First-principles data

CoMoNbRu (F-43m) by PET-OMat-S (machine-learned potential) => average volume per atom 14.8 Å³/atom
C22H19NOSe (P1), at 3 GPa by r2SCAN+D3(BJ) => average volume per atom 8.6 Å³/atom [observed: C22H19NOSe (P1) at ambient pressure: volume = 10.32 Å³/atom (100 K, diffraction)]